PbS3Sn (space group Cmcm)
functional: DFT-HSE06
theoretical Eg^dir: 1.706 eV
directionally averaged hole effective mass (harmonic mean): 0.583 m₀
experiment: PbS3Sn (orthorhombic, Pnma): band gap 1.05 eV

Y2Zr2O7 (space group Fd-3m)
functional: HSEsol
theoretical Eg^dir: 4.421 eV

Nb4C5 (space group I4/m)
functional: MACE-MPA-0 (machine-learned potential)
volume: 12.5 Å³/atom

RhSi2Zn (space group Pmmn)
functional: DFT-HSE06
enthalpy of formation: -0.39 eV/atom

GaMnSn (space group I4/mmm), AFM, alternating (001) planes
functional: DFT-PBEsol
density of states within about 0.4 eV of the Fermi energy: 0.726 states/eV per atom
highest spin moment of any atom: 1.790 μ_B
energy relative to the FM-initialized state: 18.00 meV per Mn atom

S (space group P21/c), -2.4% uniaxial strain along [001]
functional: PET-OMAD-S+D3(BJ) (machine-learned potential)
volume: 21.7 Å³/atom
experiment: unstrained S (Fddd): volume 25.76 Å³/atom (298 K, diffraction)

Pb2ScBiO6 (space group R-3), +0.75% uniaxial strain along [0001]
functional: DFT-r2SCAN
E_strain: 0.203 meV per atom
axial stress under uniaxial loading (tensile positive): 1.007 GPa

Fe3Co3Ni (space group I4mm), -1.2% biaxial strain in the (110) plane
functional: DFT-r2SCAN
magnetic moment: 2.06 μB per atom